crystal  space group  method  theoretical VBM–CBM gap [eV]  experiment
LiBaSb  Pnma  r2SCAN+rVV10  0.85  -
Na3PO4  Pmn2_1  HSE06 hybrid DFT  5.78  -
GaAlCl6  P312  DD-RSH-CAM with spin-orbit coupling  7.04  -
elpasolite Cs2NaLuF6  -  HSE06 hybrid DFT  9.03  -
SrThO3  Pnma  HSE06 hybrid DFT  5.49  -
CuSbTe2  P3m1  HSE06 with spin-orbit coupling  0.42  -
La3BiO6  P-3m1  HSE06 hybrid DFT  3.42  -
TlAgHfTe3  P2_1/m  HSE06 hybrid DFT  0.97  -
Rh6BiSbAs3  P-6m2  r2SCAN meta-GGA  0.00  -
Li28Te17  I-43m  HSE06 hybrid DFT  1.58  -
CaMoO3F2  Cc  HSE06 hybrid DFT  4.24  -
Bi3SBr3  C2/m  HSE06 hybrid DFT  0.62  -
VMoRuGa  F-43m  DFT (PBEsol)  0.00  -
HgI  R3m  HSE06+D3  1.70  HgI (I4/mmm): band gap = 2.37 eV (at 300 K, by optical absorption, on a single crystal)
HgGa2Te2Cl4  P2/m  optB86b-vdW  1.89  -
AlVO4  P-1  HSE06 hybrid DFT  4.72  -
Rb2HfI6  I4/m  HSE06 hybrid DFT  3.16  -
Y3Co6Sn5  Immm  r2SCAN meta-GGA  0.00  -
KSCN  Ima2  HSE06 hybrid DFT  5.41  -
PbSbO2I  Cmcm  r2SCAN+rVV10  2.03  PbSbO2I (alloy, I4/mmm): band gap = 2.48 eV (UV/Vis diffuse reflectance)
KPd3Bi4  R-3m  r2SCAN meta-GGA  0.00  -
MgScAlO4  R3m  r2SCAN meta-GGA  5.06  -
CaPdP  P6_3/mmc  r2SCAN meta-GGA  0.00  -
Li2WO4  P2_1/c  HSE06 hybrid DFT  4.74  Li2WO4 (R-3): optical gap = 3.5 eV (indirect allowed Tauc fit, UV-Vis Kubelka-Munk Tauc plot)